{"formula": "rock-salt thallium monobromide", "sg": "Fm-3m", "case": "fixed TlCl cell", "xc": "HSE06@PBE", "computed smallest direct gap [eV]": 2.473, "measured": "unstrained TlBr (Pm-3m): smallest direct gap 3.05 eV (optical)"}
{"formula": "orthorhombic Al4NiCo2Mn", "sg": "Cmmm", "case": "Cmmm configuration, 43% heteroatomic pairs", "xc": "WC", "remark": "doubtful: it includes the strain energy of another functional's geometry", "energy relative to the Pmmm order [meV/atom]": 5.134}
{"formula": "MgCd3O4", "sg": "P3m1", "xc": "PBEsol", "energy of formation [eV per atom]": -1.41}
{"formula": "monoclinic Ti4ZrHfN6", "sg": "C2/m", "xc": "r2SCAN", "lattice constant a [Å]": 15.93, "lattice constant b [Å]": 3.080, "lattice constant c [Å]": 5.342, "density [g/cm³]": 7.331, "mean distance to the nearest neighbour [Å]": 2.156, "β of the conventional cell [°]": 109.6}
{"formula": "tetragonal ZrHfPb2O6", "sg": "P4/mmm", "xc": "PBEsol", "remark": "doubtful", "hole mass (harmonic mean over directions) [m_e]": 1.644}
{"formula": "monoclinic Zn2Cd3Mg3S8", "sg": "C2/m", "xc": "GLLB-SC", "computed smallest direct gap [eV]": 2.026}
{"formula": "orthorhombic TiHfSr2O6", "sg": "Pmm2", "case": "+0.75% [100] uniaxial strain", "xc": "PBEsol", "lattice constant a [Å]": 4.041, "lattice constant b [Å]": 7.920, "lattice constant c [Å]": 4.050, "density [g/cm³]": 6.375, "mean distance to the nearest neighbour [Å]": 2.090, "shortest distance from Ti to its first shell of neighbours [Å]": 1.838}
{"formula": "tetragonal NiCoCaP2", "sg": "I-4m2", "case": "+2.4% [001] uniaxial strain", "xc": "PBE", "computed band gap [eV]": 0.00}
{"formula": "hexagonal Ga2Pt3La", "sg": "P6/mmm", "case": "(0001)-plane biaxial strain: +3%", "xc": "MACE-MPA-0 (machine-learned potential)", "energy relative to the unstrained cell [meV/atom]": 21.20, "mean in-plane stress, positive in tension [GPa]": 5.602}
{"formula": "orthorhombic Fe6La2Ba4O13", "sg": "Fmmm", "xc": "r2SCAN", "net moment [μB per atom]": 0.00}
{"formula": "cubic ZnAc2Ge", "sg": "Fm-3m", "xc": "LDA", "volume [Å³ per atom]": 27.3}
{"formula": "rock-salt tantalum(IV) carbide", "case": "-3% biaxial (001) strain at constant perpendicular cell length", "xc": "PBE", "density of states within about 0.2 eV of the Fermi level [states/eV per atom]": 0.297, "mean Fermi velocity [10⁵ m/s]": 10.04, "energy relative to the unstrained cell [meV/atom]": 61.33, "mean in-plane stress, positive in tension [GPa]": -31.55}
{"formula": "hexagonal GaCr4SiC2", "sg": "P-6m2", "xc": "RPBE", "density of states within about 0.2 eV of the Fermi level [states/eV per atom]": 0.863}
{"formula": "tetragonal Y2MgO4", "sg": "I4/mmm", "case": "at p = 2 GPa", "xc": "HSE06@PBE", "computed band gap [eV]": 4.81}
{"formula": "rhombohedral ZnHg7Se3Te5", "sg": "R3m", "case": "+2.25% biaxial (0001) strain at constant perpendicular cell length", "xc": "Stillinger-Weber (force field)", "energy relative to the unstrained cell [meV/atom]": 10.29, "mean in-plane stress, positive in tension [GPa]": 2.284}
{"formula": "trigonal SiGe", "sg": "P-3m1", "case": "(0001)-plane biaxial strain: -2.4%", "xc": "PBEsol", "energy relative to the unstrained cell [meV/atom]": 16.52, "mean in-plane stress, positive in tension [GPa]": -5.221}
{"formula": "monoclinic SbGaSe2Te", "sg": "Pm", "case": "+3% [100] uniaxial strain", "xc": "PBE+D3(BJ)", "lattice constant a [Å]": 7.116, "lattice constant b [Å]": 3.894, "lattice constant c [Å]": 9.570, "density [g/cm³]": 6.162, "mean distance to the nearest neighbour [Å]": 2.722, "shortest distance from Ga to its first shell of neighbours [Å]": 2.551}
{"formula": "rhombohedral Hf2ZnMnO6", "sg": "R3", "xc": "PBE", "net moment [μB per atom]": 0.50}
{"formula": "hexagonal rhodium diselenide (RhSe2)", "sg": "P6_3/mmc", "xc": "PBE+D3(BJ)", "density of states within about 0.2 eV of the Fermi level [states/eV per atom]": 0.748, "energy relative to the pyrite structure [meV/atom]": 296.1}
{"formula": "rock-salt tungsten monocarbide", "case": "(110)-plane biaxial strain: -1.5%", "xc": "r2SCAN+D3(BJ)-ATM+SOC", "density of states within about 0.2 eV of the Fermi level [states/eV per atom]": 0.498, "energy relative to the unstrained cell [meV/atom]": 9.767, "mean in-plane stress, positive in tension [GPa]": -10.52}
{"formula": "Y3TaO7", "sg": "Cmmm", "xc": "PBE", "hole mass (harmonic mean over directions) [m_e]": 1.528}
{"formula": "tetragonal Co2ThGe2", "sg": "P4/nmm", "xc": "PBEsol", "density of states within about 0.2 eV of the Fermi level [states/eV per atom]": 0.897, "spin polarisation near the Fermi level [%]": 7.29, "largest spin moment on one atom [μB]": 0.193}
{"formula": "orthorhombic Sn8AuAg", "sg": "C222", "xc": "PET-OMat-S (machine-learned potential)", "shear modulus (Hill average) [GPa]": 7.98, "Young's modulus (Hill average) [GPa]": 22.72, "Poisson's ratio (Hill average)": 0.423, "longitudinal speed of sound in a polycrystal [km/s]": 2.760, "transverse speed of sound in a polycrystal [km/s]": 1.008, "elastic Debye temperature [K]": 114.3}
{"formula": "orthorhombic NbZrHf2O8", "sg": "Amm2", "case": "+1.5% [100] uniaxial strain", "xc": "PBEsol", "longest distance from Zr to its first shell of neighbours [Å]": 2.355, "mean transverse strain [%]": -0.500}
{"formula": "orthorhombic TaHfSiGe", "sg": "Pmn2_1", "xc": "LDA (VWN)", "density of states within about 0.2 eV of the Fermi level [states/eV per atom]": 0.531}
{"formula": "monoclinic ZrSi5Ge5C", "sg": "Cm", "xc": "PBEsol", "mean distance from the Zr site to its 2 nearest neighbours [Å]": 2.210}
{"formula": "W2Te3S", "case": "sheet, +3% biaxial strain in its plane", "xc": "HSE06", "remark": "doubtful", "electron affinity [eV]": 4.04}
{"formula": "monoclinic potassium orthotungstate (K2WO4)", "sg": "C2/m", "case": "(001)-plane biaxial strain: -0.8%", "xc": "PET-OMAD-S (machine-learned potential)", "volume [Å³ per atom]": 18.0, "measured": "unstrained K2WO4 (C2/m): volume 18.36 Å³/atom (diffraction)"}
{"formula": "monoclinic Al2GaInN4", "sg": "Pm", "case": "(001)-plane biaxial strain: +1%", "xc": "HSE06@PBE", "computed band gap [eV]": 2.67}
{"formula": "hexagonal W3TiC2", "sg": "P6_3/mmc", "xc": "BLYP", "remark": "doubtful: it includes the strain energy of another functional's geometry", "energy of formation [eV per atom]": 0.13}
{"formula": "Ga6PAs5", "sg": "P3m1", "case": "-2.4% biaxial strain in the (10-10) plane", "xc": "r2SCAN", "lattice constant c [Å]": 19.16, "density [g/cm³]": 5.293, "mean distance to the nearest neighbour [Å]": 2.396, "shortest distance from As to its first shell of neighbours [Å]": 2.410, "longest distance from As to its first shell of neighbours [Å]": 2.433, "strain normal to the (10-10) plane [%]": 1.347}
{"formula": "tetragonal Cr2TiNbN2", "sg": "P4mm", "xc": "PET-OMat-S (machine-learned potential)", "shear modulus (Hill average) [GPa]": 144.5, "Young's modulus (Hill average) [GPa]": 365.4, "elastic constant C11 [GPa]": 436.3, "elastic constant C12 [GPa]": 183.0, "elastic constant C13 [GPa]": 156.8, "elastic constant C33 [GPa]": 459.9}